With r²SCAN, we obtain for TlAg5Se3 (P4/nbm) an energy of formation of -0.19 eV per atom.
Calculations on V5O11 (P-1) with r²SCAN yield a net moment of 0.19 μB per atom.
Experimentally, CoO (Fm-3m) has a volume of 9.71 Å³/atom (diffraction). With r2SCAN+U, we obtain for hexagonal cobalt(II) oxide a volume of 11.9 Å³ per atom.
With r²SCAN, we obtain for monoclinic VBN$_2$ (C2/m) a density of 3.75 g/cm³, an energy above competing phases of 481 meV/atom and a cohesive energy of 6.00 eV/atom.
Experiment gives As2S3 (phase not stated) a smallest direct gap of 2.9 eV (single crystal, optical absorption and reflectivity). Calculations on rhombohedral arsenic trisulfide (R3c) with HSE06 yield a computed least direct gap of 1.83 eV.
Experimentally, CoU (I213) has a volume of 16.05 Å³/atom (diffraction). Calculations on orthorhombic CoU (Pmma) with r²SCAN yield a volume of 15.9 Å³ per atom.
Calculations on orthorhombic TiNaCsO$_3$ (Cmcm) with r2SCAN+rVV10 yield a bulk modulus of 68 GPa.
Calculations on monoclinic HfLa$_2$O$_5$ (C2/c) with r²SCAN yield an energy of formation of -3.75 eV per atom.